Formula; Space group; experiment; Method; Remark; Energy of formation [eV/atom]
spinel-type K₂Zn(CN)₄; -; formation enthalpy = -100 kJ/mol (298 K); vdW-DF3-opt2; -; -0.16
cubic BSb; -; -; HSE06, corrected for spin-orbit coupling; -; 0.30
CrS; C2/c; formation enthalpy = -155.65 kJ/mol (monoclinic, 298 K); MS2; -; -0.67
La₃CuO₂S₃; Pnma; -; BLYP; -; -2.48
K₂EuGeSe₅; P2₁/c; -; optB88-vdW; -; -1.10
α-GeSe; Pnma; formation enthalpy = -50.3 kJ/mol, or -0.26066 eV/atom (298.15 K); HSE06 hybrid DFT; -; -0.21
B1 HfC; -; formation enthalpy = -225.9 kJ/mol, or -1.171 eV/atom (cubic, 298 K); DFT (PBEsol); -; -0.99
hexagonal Laves phase CaMg₂; -; formation enthalpy = -39.42 kJ/mol (acid solution calorimetry); DFT (PBEsol); -; -0.12
NdGaO₃; Pnma; -; revTPSS; -; -2.72
1T-ZrS₂; -; formation enthalpy = -135.3 kcal/mol (298 K); PBE+D3; -; -1.59
Tl₆SI₄; P4/mnc; formation enthalpy = -595.1 kJ/mol (298 K, EMF); DFT (PBE); -; -0.60
rhodochrosite (MnCO₃); -; formation enthalpy = -213.9 kcal/mol (crystalline); r2SCAN+D3; D3 may have made this false; -1.78
β-Ga₂Se₃; -; Ga2Se3 (phase not stated): formation enthalpy = -405.85 kJ/mol (298 K); HSE06 hybrid DFT; -; -0.70
LuPd₃; Pm-3m; -; vdW-DF3-opt2; -; -0.90
Hf₃Si₂; P4/mbm; -; PBE+D3; -; -0.87
AlB2-type NbB₂; P6/mmm; formation enthalpy = -180 kJ/mol (give or take 0.016, one of five measurements, from −0.60 to −0.85 eV, at 298 K); r2SCAN meta-GGA; -; -0.76